Simulation summary

Within PBEsol, V3Cr4 in R3m is found to have a net magnetic moment of 0.00 μB/atom.

Y$_{2}$Si$_{3}$O$_{9}$ in P6$_{3}$/mcm was studied in r²SCAN, of the electrons alone, at long wavelengths, where its birefringence equals 0.013 and its refractive index equals 1.692.

Within the study of adsorption in HSE06 (starting from r²SCAN's structures), a (001)-oriented surface of Sr$_{3}$In$_{2}$UO$_{9}$ in P2$_{1}$/c is found to have an adsorption energy of H by HSE06 of -1.09 eV.

Within r²SCAN+rVV10, PbTeSe3 in Pnma is found to have a net magnetic moment of 0.00 μB/atom.

6H-BaFeO$_{3}$ in P6$_{3}$/mmc was studied in r²SCAN+rVV10 (remark: the magnetic order is undecided), where its net magnetic moment equals 0.67 μB/atom. Experiment gives BaFeO3 (cubic perovskite, Pm-3m) a saturation moment per atom of 0.7 μB (powder, in a saturating field, magnetisation).

In$_{2}$Zr$_{3}$Te$_{6}$ in C2/m was studied in r²SCAN+rVV10, where its bulk modulus equals 33 GPa.

Within HSE06, a neutral O-site vacancy in CaTi(BO$_{3}$)$_{2}$ in R$\bar{3}$ (in the oxygen-rich limit) is found to have a formation energy of 6.30 eV.

Within r2SCAN, the (131) surface of Mg5Zn6 in Cmmm is found to have a work function of 3.81 eV.